First-principles data

## pyrochlore iron trifluoride
r2SCAN+U results
ρ$_{calc}$: 2.69 g cm⁻³
decomposition energy ΔE$_{d}$ (compound minus competing phases): 31 meV atom⁻¹
expt.: FeF3 (D0_12, R-3c): density 3.52 g/cm³

## NaFeO2 (I-42d)
DFT (r2SCAN) results
magnetization M: 0.00 μ_B/atom
expt.: NaFeO2 (R-3m): saturation moment per atom 1.25 μB (in a saturating field, pulsed-field magnetization to 25 T)

## Mn$_{2}$BeAl (Fm$\bar{3}$m, No. 225)
DFT (r2SCAN) results
maximum local moment m$_{max}$: 2.35 μB
saturation magnetic polarisation J$_{s}$: 1.17 T

## Mg$_{2}$NiCo$_{2}$Se$_{5}$ (P$\bar{4}$m2, No. 115)
DFT (r2SCAN) results
maximum local moment m$_{max}$: 2.32 μB
saturation magnetic polarisation J$_{s}$: 0.00 T
magnitude of the spin polarization at the Fermi level: 0.0 %